Simulation summary

At the optPBE-vdW level, Ag2MgSnSe2Te2 in C2 (remark: doubtful: the gap is so narrow that the bands may be crossed or inverted) shows a calculated band-gap energy of 0.03 eV.
At the hybrid DFT (HSE06) level, B2 IrAl (+1.5% [001] uniaxial strain, lateral dimensions fixed) (remark: doubtful) shows a mean Fermi velocity ⟨vF⟩ of 7.971 10⁵ m/s.
According to DFT (r2SCAN), D022 TaPd3 (20 GPa) has a ΔV/V of -6.971 %.
At the DFT-PBEsol level, Rh6Zn3Al2Ga in Cmmm (remark: without LO-TO splitting) shows a highest Γ-point phonon frequency of 336 cm^-1.
According to DFT (r2SCAN), CdSbSe2Cl in C2/m has a mh* (harmonic average over directions) of 0.875 m0, an arithmetic mean of the Voigt and Reuss shear moduli of 16.10 GPa, an isotropic Young's modulus in the Voigt–Reuss–Hill (VRH) scheme of 40.53 GPa, a Poisson's ratio (Voigt–Reuss–Hill average) of 0.259 and an aggregate compressional wave velocity VP of 3.073 km s⁻¹.
According to DFT (r2SCAN), hcp aluminum in P63/mmc (5 GPa) has a V/N of 15.2 Å3/atom. Experiment gives Al (Fm-3m) at ambient pressure a volume of 16.60 Å³/atom (diffraction).
According to vdW-DF3-opt2, La2Ir3PdSi4 in P-4m2 has a V/N of 17.8 Å3/atom.
At the DFT (r2SCAN) level, Ti6C3N in C2 (in the Zr6C3N lattice) shows a mean nearest-neighbour (NN) spacing of 2.157 Å and a mean bond length between the Ti site and its 4 nearest neighbours of 2.277 Å.
At the DFT-PBEsol level, AgCdGaTe3 in Cm (Cm site ordering, fraction of unlike pairs = 57%) (remark: doubtful: it relaxed to a cell whose proportions differ from the given one's by over 8%) shows a V/N of 31.2 Å3/atom.
At the PBEsol+D3 level, In2TeSe in P3m1 (remark: doubtful: the gap is so narrow that the bands may be crossed or inverted) shows a calculated lowest direct bandgap of 0.088 eV.
At the DFT (r2SCAN) level, ZrTl2Ga in I4/mmm shows a V/N of 21.9 Å3/atom.
According to HISS, La5Si2O12 in C2/m has a V/N of 14.2 Å3/atom.
At the PBEsol+DMFT level, Ti2WMoS8 in Imm2 shows a largest persistent d-electron local moment in the paramagnet of 0.076 μ_B, a largest unscreened (instantaneous) d-shell local moment of 1.473 μ_B and a m*/m_band of 1.073.
At the DFT (r2SCAN) level, wurtzite cadmium sulfide in P63mc shows a V/N of 25.5 Å3/atom. In experiments on CdS (P63mc), the volume is 25.12 Å³/atom (diffraction).
At the OFR2 level, Au4ZrS4 in I-42m shows a V/N of 22.2 Å3/atom.
According to PET-OMat-S (machine-learned potential), GeTa2Se4 in C2/m has an arithmetic mean of the Voigt and Reuss shear moduli of 38.74 GPa, an isotropic Young's modulus in the Voigt–Reuss–Hill (VRH) scheme of 97.11 GPa, a Poisson's ratio (Voigt–Reuss–Hill average) of 0.253, an aggregate compressional wave velocity VP of 3.794 km s⁻¹, a transverse wave speed cT in a polycrystalline solid of 2.180 km s⁻¹ and a θD from the mean sound velocity of 257.9 K.
At the hybrid DFT (HSE06) level, Cs2CdPb in Cmcm shows a calculated band-gap energy of 0.61 eV.
According to DFT (r2SCAN), Nb4Mn4Ni4Tl3Ga in P-43m (remark: not the ground state; doubtful) has a lowest zone-center optical phonon frequency (negative if imaginary) of -72.51 cm^-1.
According to rigid-ion Morse (force field), LiNbO3-type zinc metastannate in R3c (+3.6% uniaxial strain parallel to [1-100]) has a V/N of 11.2 Å3/atom.
According to GAM, MoIrCo5Al in Amm2 (-0.5% equibiaxial strain in (100)) (remark: doubtful: the average over energy may be far from the value at the Fermi level itself, and can even change the other way) has an electronic density of states near the Fermi level (within about 0.2 eV) of 1.369 states/eV per atom.
According to MS-B86bl, CaFeSb2 in P4/nmm (3 GPa) has an electronic density of states near the Fermi level (within about 0.2 eV) of 0.576 states/eV per atom and a largest local magnetic moment (spin contribution) of 2.357 μ_B.
According to DFT-PBEsol, Tl4MnSnF12 in R-3m (6 GPa) has an a-axis length of 5.709 Å, a lattice parameter c of 27.84 Å, a mass density of 7.730 g/cm^3, a mean nearest-neighbour (NN) spacing of 2.099 Å, a shortest bond length from F to its first coordination sphere of 1.815 Å and a first-shell F bond distance (max.) of 1.973 Å.
At the SCAN+rVV10 level, BaLi4Bi2 in R-3m shows a mh* (harmonic average over directions) of 0.231 m0.
At the optB88-vdW level, TiNi4Al5 in P4/mmm (-1% equibiaxial strain in (001)) shows an electronic density of states near the Fermi level (within about 0.2 eV) of 0.491 states/eV per atom.